Computed values

formula; space group; case; theory; remark; result; measured
Ti5SiN8; F-43m; -; r²SCAN; -; electron effective mass m* 0.31 mₑ; -
ordered Ga1.5Al0.5O3; Cm; uniaxial strain ε = +1% along [001]; GGA-PBEsol; -; volume 10.3 Å³/atom; -
ordered Sn0.125Si0.375Ge0.5; Cm; (001) biaxial strain, ε = +0.8%; PET-MAD-S 1.6 (machine-learned potential); -; "energy relative to the unstrained structure 1.485 meV per atom; half-trace of the in-plane stress tensor (compression negative) 1.228 GPa"; -
zincblende InP; -; (001) biaxial strain, ε = -1.5%; CHGNet 0.3.0 (machine-learned potential); -; "energy relative to the unstrained structure 1.477 meV per atom; half-trace of the in-plane stress tensor (compression negative) -0.475 GPa"; -
α-Cs3Sb2Cl9; P321; -; GGA-PBEsol; -; "a-axis length 7.544 angstrom; c lattice constant 9.233 angstrom; D_calc 3.508 g/cc; average nearest-neighbor distance ⟨dNN⟩ 2.823 angstrom"; a = 7.633, c = 9.345 Å (diffraction)
TaNb5; P2/m; -; PW91; -; electronic DOS in a window of about ±0.2 eV centered on the Fermi energy 1.485 states/eV per atom; -
BiSbO4; Cmmm; +0.8% uniaxial strain along [010]; TPSS; -; volume 14.6 Å³/atom; unstrained BiSbO4 (C2/c): volume = 12.86 Å³/atom (293 K, diffraction)
MoReS4; P-3m1; at 6 GPa; PBE+D3(BJ); -; "a-axis length 3.079 angstrom; c lattice constant 22.88 angstrom; D_calc 7.257 g/cc; average nearest-neighbor distance ⟨dNN⟩ 2.380 angstrom; shortest Re–X distance (X in the first shell) 2.373 angstrom; longest Re–neighbour distance in the first coordination sphere 2.399 angstrom"; -
Zr2FeBiTe2; P-4m2; -; GGA-PBEsol; -; "electronic DOS in a window of about ±0.2 eV centered on the Fermi energy 0.826 states/eV per atom; spin polarization near the Fermi level -17.20 %; maximum local spin moment 2.430 μ_B"; -
ordered In0.5Ga0.5AlO3; Cm; -; MACE-MPA-0 (machine-learned potential); -; formation enthalpy -2.38 eV atom⁻¹; -
TiNbCr2C2; P4mm; -; GGA-PBE; -; electronic DOS in a window of about ±0.2 eV centered on the Fermi energy 0.418 states/eV per atom; -
AgCuAl2; R3m; -; PET-OMat-S (machine-learned potential); -; lowest Γ-point phonon frequency excluding acoustic modes (imaginary reported as negative) 68.14 cm-1; -
anatase TiO2; -; (110) biaxial strain, ε = -3%; r2SCAN+rVV10; doubtful; mh* (harmonic average over directions) 1.391 mₑ; unstrained TiO2 (anatase, I41/amd): hole mass = 0.8 m_e (298 K)
Sr2CdReO6; Fm-3m; -; WC; -; net spin moment 0.10 μB/atom; -
chalcopyrite ZnSiP2; I-42d; -; r²SCAN; -; volume 18.9 Å³/atom; -
ordered Cd0.5Zn0.5Te; R3m; (0001) biaxial strain, ε = -1%; GGA-PBE; -; lattice strain Δd/d0 of the (0001) planes 0.689 %; -